First-principles data

Crystal; Space group; Theory; Formation energy per atom [eV/atom]; measured
ZrInAl2; I-4m2, #119; DFT (PBEsol); -0.40; -
Sc3Ir3Co3Al2In; Imm2, #44; PET-OMat-S (machine-learned potential); -0.65; -
Hf3ZrRu4Sb4; P-43m, #215; DFT (r2SCAN); -0.62; -
CsRbCaClI3; Imm2; MACE-MPA-0 (machine-learned potential); -1.87; -
Cd2SnGeP4; I-4, #82; mBEEF; -0.13; -
calcium hydride; Fm-3m, #225; DFT (r2SCAN); -0.64; CaH2 (Pnma): formation enthalpy = -186.2 kJ/mol, or -0.6433 eV/atom (298 K)
magnesium niobate; Pbcn, #60; MACE-MPA-0 (machine-learned potential); -2.82; formation enthalpy = -2576 kJ/mol (powder, DSC heat of reaction of MgO with Nb2O5)
Ba3SrAsBiO; Imm2; SevenNet-l3i5 (machine-learned potential); -1.52; -
In5AlN3P3; P3m1, #156; TM; -0.06; -
YAlSi; P-62m, #189; DFT (PBEsol); -0.63; -
SrLaPd2As2; P-3m1, #164; PET-OMat-S (machine-learned potential); -1.13; -
CdHgS2; I-42d, #122; optB88-vdW; -0.51; -
BeCd2S2Se; Imm2, #44; PET-OMAD-S (machine-learned potential); -0.66; -
BiSbTe2I2; Pm, #6; vdW-DF3-opt2; -0.45; -
Au4BC; P4/mmm; PET-OMat-S (machine-learned potential); 1.10; -
PtCu2Al4; Cmmm, #65; DFT (PBEsol); -0.47; -